{"formula": "ordered InSe0.5S0.5", "sg": "P3m1, no. 156", "case": "V_In[0] (site 3 of 4), relative to the pure elements, supercell of 32 atoms", "xc": "PBE+D3(BJ)", "ΔEf [eV]": 2.67}
{"formula": "Hf1 Se1 Te1", "sg": "P3m1, no. 156", "case": "free-standing 2D crystal, 4-layer", "xc": "PW91", "density of states within about 0.2 eV of the Fermi energy [states/eV per atom]": 0.215}
{"formula": "NaLiGaH2", "sg": "I4mm", "case": "(110) surface, 6.4 Å film", "xc": "DFT-PBE", "workfunction [eV]": 3.39}
{"formula": "(010)-oriented ordered Ta0.6Nb0.4C surface", "sg": "Immm, no. 71", "case": "d_slab = 4.4 Å", "xc": "DFT-PBEsol", "avg. NN distance rNN [angstrom]": 2.132, "film thickness measured between the outermost atomic centers [angstrom]": 2.285, "closest atom–atom distance [angstrom]": 2.114}
{"formula": "Se3 Ta1 Te1 W1", "sg": "P3m1, no. 156", "case": "H_i[0], supercell size: 24 atoms", "xc": "DFT-r2SCAN", "density of states within about 0.4 eV of the Fermi energy [states/eV per atom]": 0.303}
{"formula": "Pt1 Si1 Zr1", "sg": "Pnma, no. 62", "xc": "DFT-r2SCAN", "length of lattice vector a [angstrom]": 6.633, "b lattice parameter [angstrom]": 3.913, "cell parameter along the c axis [angstrom]": 7.564, "experiment": "a = 6.597, b = 3.902, c = 7.539 Å (quoted from experiment, on the paper's own axes)"}
{"formula": "Mo1 S3 Se1 W1", "sg": "Pm, no. 6", "case": "free-standing 2D crystal, 2-layer", "xc": "PBE+D3(BJ)", "cleavage energy [J m⁻²]": 0.58}
{"formula": "ScGe2SbSe5", "sg": "P3m1", "case": "sheet, 1 layer", "xc": "rev-vdW-DF2", "electron effective mass m* [mₑ]": 0.38}
{"formula": "(110)-oriented B2 RuAl surface", "case": "d_slab = 6.4 Å", "xc": "r2SCAN+D3(BJ)+SOC", "workfunction [eV]": 4.76}
{"formula": "C40 NbSi2", "sg": "P6_222, no. 180", "xc": "DFT-PBEsol", "formation energy [eV/atom]": -0.67, "experiment": "formation enthalpy = -138.1 kJ/mol (hexagonal, 298 K)"}
{"formula": "As1 B6", "sg": "R-3m, no. 166", "xc": "PET-OMat-S (machine-learned potential)", "formation energy [eV/atom]": -0.14}
{"formula": "Fe4Pt5Ni7", "sg": "Cmm2", "case": "Ir substituting for Pt (site 4 of 4), 20% Ir", "xc": "vdW-DF-cx", "density of states within about 0.4 eV of the Fermi energy [states/eV per atom]": 0.994, "spin polarization near EF [%]": -35.07, "maximum site-projected spin moment [Bohr magnetons]": 3.064}
{"formula": "GeSiCSn", "sg": "P3m1", "case": "(11-20) surface, 3.7 Å film", "xc": "DFT (LDA)", "electron affinity (EA) [eV]": 4.31}
{"formula": "Cl1 K1", "case": "(001)-oriented slab, roughly 12 Å in thickness, outermost K sites occupied by Tl", "xc": "DFT-PBEsol", "VBM depth below vacuum [eV]": 5.31}
{"formula": "Al1 N1", "xc": "PET-MAD-S 1.6 (machine-learned potential)", "atomic volume [Å³ per atom]": 10.4, "experiment": "volume = 10.43 Å³/atom (diffraction)"}
{"formula": "Cd3 S1 Se1 Te1", "sg": "Cm, no. 8", "xc": "DFT-PBE", "elastic-constant Debye temperature TD [K]": 181.3}
{"formula": "Ge1 Si1 W1", "sg": "I4mm, no. 107", "case": "Ge_W[0], supercell size: 27 atoms", "xc": "DFT-PBEsol", "remark": "doubtful: the average over energy may be far from the value at the Fermi level itself, and can even change the other way", "density of states within about 0.4 eV of the Fermi energy [states/eV per atom]": 0.246}
{"formula": "Al3 Co1 Ta1 Ti1", "sg": "Amm2, no. 38", "xc": "DFT-PBEsol", "magnetic moment [μB per atom]": 0.11}
{"formula": "orthorhombic WTe2", "xc": "PBE+rVV10L", "remark": "doubtful: it includes the strain energy of another functional's geometry", "formation energy [eV/atom]": -0.07, "experiment": "formation enthalpy = -38 kJ/mol (single crystal, 298.15 K, fluorine combustion calorimetry)"}
{"formula": "Ruddlesden–Popper Cs2CdCl4", "sg": "I4/mmm", "xc": "DFT-PBE", "length of lattice vector a [angstrom]": 5.368, "cell parameter along the c axis [angstrom]": 17.08, "ρ_calc [g/cc]": 3.509, "avg. NN distance rNN [angstrom]": 2.891, "closest atom–atom distance [angstrom]": 2.611, "experiment": "a = 5.26, c = 16.88 Å (diffraction)"}
{"formula": "(10-11)-oriented Al1 Cu4 surface", "sg": "R-3m, no. 166", "case": "d_slab = 9.0 Å", "xc": "DFT (LDA)", "density of states within about 0.2 eV of the Fermi energy [states/eV per atom]": 0.338}
{"formula": "C2 Ge1 Si2 Sn1", "sg": "P3m1, no. 156", "case": "B_C (next to 3 Si and 1 Sn), sublattice concentration 1/8", "xc": "DFT (LDA)", "remark": "doubtful: it includes the strain energy of another functional's geometry", "substitution energy [eV]": -1.44}
{"formula": "Al3 Cu1 Pt1", "sg": "P3m1, no. 156", "case": "Fe_Pt, 1-in-9 doping, with +2% equibiaxial strain parallel to (0001)", "xc": "DFT-PBE", "density of states within about 0.4 eV of the Fermi energy [states/eV per atom]": 0.226}
{"formula": "(11-20)-oriented Cd1 Pb1 Te2 surface", "sg": "R-3m, no. 166", "case": "d_slab = 9.0 Å", "xc": "PET-MAD-S 1.6 (machine-learned potential)", "surface energy σ [J m⁻²]": 0.19}